Computed values

formula	symmetry	case	method	remark	maximum local spin moment [μ_B]	measured
Nb2WVO8	P2/m	-	HSE06	doubtful: the cell's symmetry or starting geometry may have kept it from a lower structure	1.389	-
InGa5N6	P1	neutral Ga vacancy (site 4 of 5), 24-atom cell	r²SCAN	-	0.566	-
CoGa	-	thin (110)-oriented layer, ≈12 Å thick, Ga → Hf substitution at the outermost Ga sites	GGA-PBE	doubtful	0.149	-
EuSe (europium monoselenide)	Fm-3m, #225	-	GGA-PBE	-	7.026	ordered moment = 6.96 μB (NaCl type, for Eu, extrapolated to 0 K)
TaV2MoO6	R3, #146	-	GGA-PBEsol	doubtful	1.421	-
pyrophanite (manganese metatitanate)	-	-	LDA	-	4.571	ordered moment = 4.55 μB (powder, for Mn, 4.2 K, neutron diffraction)
Cr2SOBr2	-	atomically thin sheet	HSE06	-	3.052	-
(11-20) LiCrSSe surface	R3m, #160	thickness t = 7.2 Å	AM05	-	2.706	-